{"formula": "tetragonal FeGa2Al", "sg": "P4_2/mnm", "xc": "r²SCAN", "atomic volume [Å³/atom]": 15}
{"formula": "triclinic Ag5PO4", "sg": "P-1", "xc": "r2SCAN+rVV10", "atomic volume [Å³/atom]": 14}
{"formula": "monoclinic Ba2MnF7", "sg": "Cc", "xc": "r2SCAN+U", "atomic volume [Å³/atom]": 16}
{"formula": "orthorhombic ZrRuS4", "sg": "Pnma", "case": "spin polarization neglected", "xc": "r2SCAN+rVV10", "atomic volume [Å³/atom]": 19}
{"formula": "monoclinic CoWO3(BO3)", "sg": "P2_1/m", "xc": "r2SCAN+U", "atomic volume [Å³/atom]": 14}
{"formula": "monoclinic CoSnF4", "sg": "P2_1/c", "xc": "r2SCAN+U+rVV10", "atomic volume [Å³/atom]": 14}
{"formula": "ThNI", "sg": "Pmmn", "xc": "vdW-DF-cx", "atomic volume [Å³/atom]": 30}
{"formula": "cubic AgSbO3", "sg": "Pn-3", "xc": "r2SCANh", "atomic volume [Å³/atom]": 14, "experimental value": "AgSbO3 (Fd-3m): volume = 13.44 Å³/atom (298 K, diffraction)"}
{"formula": "tetragonal ScMnCoSi2", "sg": "P4/nmm", "xc": "r²SCAN", "atomic volume [Å³/atom]": 14}
{"formula": "triclinic Al3BO6", "sg": "P-1", "xc": "r²SCAN", "atomic volume [Å³/atom]": 8}
{"formula": "orthorhombic GdFe5Al4", "sg": "Pmmm", "xc": "r²SCAN", "atomic volume [Å³/atom]": 14}
{"formula": "triclinic CaBi2SiO6", "sg": "P-1", "xc": "r²SCAN", "atomic volume [Å³/atom]": 14}
{"formula": "tetragonal Au4PCl", "sg": "I4_1/amd", "xc": "r2SCAN+rVV10", "atomic volume [Å³/atom]": 22}
{"formula": "CsCl-type RhGa", "xc": "r2SCAN+rVV10", "atomic volume [Å³/atom]": 13, "experimental value": "volume = 13.55 Å³/atom (diffraction)"}
{"formula": "trigonal In2N", "sg": "P-3m1", "xc": "r²SCAN", "atomic volume [Å³/atom]": 19}
{"formula": "Fe3Co4Al", "sg": "R-3m", "xc": "r²SCAN", "atomic volume [Å³/atom]": 11}
{"formula": "monoclinic AuTaSe", "sg": "P2_1/m", "case": "spin polarization neglected", "xc": "r2SCAN+rVV10", "atomic volume [Å³/atom]": 20}
{"formula": "InCrBr7", "sg": "P-1", "xc": "r2SCAN+U+rVV10", "atomic volume [Å³/atom]": 30}
{"formula": "cubic Nb3Zn", "sg": "Pm-3n", "xc": "r²SCAN", "atomic volume [Å³/atom]": 17}
{"formula": "WSeF2", "sg": "Cmcm", "xc": "r2SCAN+U+rVV10", "atomic volume [Å³/atom]": 19}
{"formula": "trigonal NaLiMgTe2", "sg": "P3m1", "xc": "r2SCAN+rVV10", "atomic volume [Å³/atom]": 28}
{"formula": "GeSb2Se5", "sg": "C2/m", "xc": "r2SCAN+rVV10", "atomic volume [Å³/atom]": 28}
{"formula": "orthorhombic YScO2(O2)", "sg": "Imma", "xc": "r²SCAN", "atomic volume [Å³/atom]": 12}
{"formula": "rhombohedral FeGaGe2", "sg": "R-3m", "xc": "r²SCAN", "atomic volume [Å³/atom]": 19}
{"formula": "Ho8Ir24B5", "sg": "R-3m", "xc": "r²SCAN", "atomic volume [Å³/atom]": 15}
{"formula": "orthorhombic BaVF4", "sg": "Cmc2_1", "xc": "r2SCAN+U", "atomic volume [Å³/atom]": 15}
{"formula": "trigonal Ag4Se", "sg": "P-3m1", "xc": "r2SCAN+rVV10", "atomic volume [Å³/atom]": 18}
{"formula": "monoclinic BiCoGeO5", "sg": "P2_1/c", "case": "spin polarization neglected", "xc": "r2SCAN+U+rVV10", "atomic volume [Å³/atom]": 12}
{"formula": "tetragonal ZnAl2Se4", "sg": "P-42c", "xc": "r²SCAN", "atomic volume [Å³/atom]": 27, "experimental value": "ZnAl2Se4 (I-4): volume = 23.58 Å³/atom (diffraction)"}
{"formula": "monoclinic Cs5Li3Al6TiF30", "sg": "Cm", "xc": "r²SCAN", "atomic volume [Å³/atom]": 15}
{"formula": "tetragonal LuCo", "sg": "I4_1/amd", "xc": "r²SCAN", "atomic volume [Å³/atom]": 19}
{"formula": "hexagonal BAsF6", "sg": "P6_3/mmc", "xc": "r2SCAN+rVV10", "atomic volume [Å³/atom]": 15}